Dy3Ag3Si2Ge in P-62m, hexagonal was studied in DFT (PBEsol), where its average volume per atom equals 20 Å^3/atom.

Within r2SCAN meta-GGA, sodium monouranate (Na2UO4) in Cmmm, orthorhombic is found to have an average volume per atom of 16 Å^3/atom. In the lab, Na2UO4 (Pccn) shows a volume of 14.49 Å³/atom (diffraction).

Zn4Ga2N in I41/amd was studied in r2SCAN meta-GGA, where its average volume per atom equals 15 Å^3/atom.

Within SevenNet-l3i5 (machine-learned potential), Ru5NiSi6 in C2/m, monoclinic (ε_[010] = -1%, uniaxial) is found to have an average volume per atom of 13 Å^3/atom.

WMo3SSe7 in Pm was studied in vdW-DF2, where its average volume per atom equals 23 Å^3/atom.

Within r2SCAN meta-GGA, Y4AuZn in P4/mmm, tetragonal is found to have an average volume per atom of 27 Å^3/atom.

SrPdIrAl5 in Imm2, orthorhombic was studied in PET-OMat-S (machine-learned potential), where its average volume per atom equals 19 Å^3/atom.

Within DFT (PBEsol), CsCuC2 in P42/mmc, tetragonal is found to have an average volume per atom of 27 Å^3/atom.

Ge3Si3C2 in Pm was studied in DFT (PBEsol), where its average volume per atom equals 16 Å^3/atom.

Within DFT (PBEsol), K3SiH7 in P4/mbm, tetragonal is found to have an average volume per atom of 13 Å^3/atom.

Within HSE06 hybrid DFT, CoPt in Pnma, orthorhombic is found to have an average volume per atom of 14 Å^3/atom. When CoPt (P4/mmm) is measured, the volume is 13.34 Å³/atom (diffraction).

Ta3Mo2CN4 in P3m1, trigonal was studied in r2SCAN meta-GGA, where its average volume per atom equals 11 Å^3/atom.

Within MACE-MPA-0 (machine-learned potential), KBi2NbO6 in R3, rhombohedral is found to have an average volume per atom of 17 Å^3/atom.

Hf3NbRh12 in Im-3m (at 4 GPa) was studied in PET-MAD-S 1.6 (machine-learned potential), where its average volume per atom equals 15 Å^3/atom.

Within MS2, Li2Ge2Se3 in C2/m is found to have an average volume per atom of 23 Å^3/atom.

Within DFT (PBEsol), Mo2CrRuN4 in P-3m1 (P-3m1 order with 9% unlike pairs) is found to have an average volume per atom of 9 Å^3/atom.

Within SevenNet-l3i5 (machine-learned potential), BaSr3Cd4Bi4S2 in Amm2, orthorhombic is found to have an average volume per atom of 33 Å^3/atom.

Within HSE06+D3(BJ), I in I4/mmm is found to have an average volume per atom of 35 Å^3/atom. In the lab, I (Cmce) shows a volume of 41.15 Å³/atom (100 K, diffraction).

Within MACE-MPA-0 (machine-learned potential), Fe2BiSbO8 in Immm, orthorhombic is found to have an average volume per atom of 12 Å^3/atom.

Bi2Sb4SeTe8 in Cm, monoclinic was studied in HSE06+D3, where its average volume per atom equals 32 Å^3/atom.

Ru3In2B2 in Cmmm, orthorhombic was studied in optB88-vdW, where its average volume per atom equals 14 Å^3/atom.

Within rVV10, C2H12F6N6Ti in C2/m (at 4 GPa) is found to have an average volume per atom of 8 Å^3/atom.

Within r2SCAN meta-GGA, LaCuSn2 in Cmcm, orthorhombic is found to have an average volume per atom of 24 Å^3/atom.

Within SevenNet-0 (machine-learned potential), CoNi3Cu4 in I4/mmm, tetragonal (15 GPa) is found to have an average volume per atom of 11 Å^3/atom.

Within r2SCAN meta-GGA, NaCaInF6 in P3, trigonal is found to have an average volume per atom of 12 Å^3/atom.

MoN in P63/mmc (+1.6% uniaxial strain along [1-100]) was studied in r²SCAN+SOC, where its average volume per atom equals 10 Å^3/atom. Experiment gives unstrained MoN (P63mc) a volume of 10.01 Å³/atom (diffraction).

Y3PdIn5 in P-62m (+0.75% uniaxial strain along [1-100]) was studied in HSE06 hybrid DFT, where its average volume per atom equals 24 Å^3/atom.

FePt3Zn2 in P4/mmm, tetragonal was studied in HSE12s, where its average volume per atom equals 14 Å^3/atom.

scheelite-type calcium molybdenum oxide (under biaxial strain of +1.6% in the (100) plane) was studied in BEEF-vdW, where its average volume per atom equals 14 Å^3/atom. As measured, unstrained CaMoO4 (I41/a) has a volume of 12.99 Å³/atom (298 K, diffraction).

Within r²SCAN+rVV10, Hf2VIn in P4/mmm (+1% biaxial strain in the (001) plane) is found to have an average volume per atom of 20 Å^3/atom.

Within r2SCAN meta-GGA, Cu2CdSnTe4 in I-42m, tetragonal (ε_[110] = +1%, uniaxial) is found to have an average volume per atom of 30 Å^3/atom.

Within DFT (PBEsol), Ti2TaAl in P4/mmm, tetragonal is found to have an average volume per atom of 16 Å^3/atom.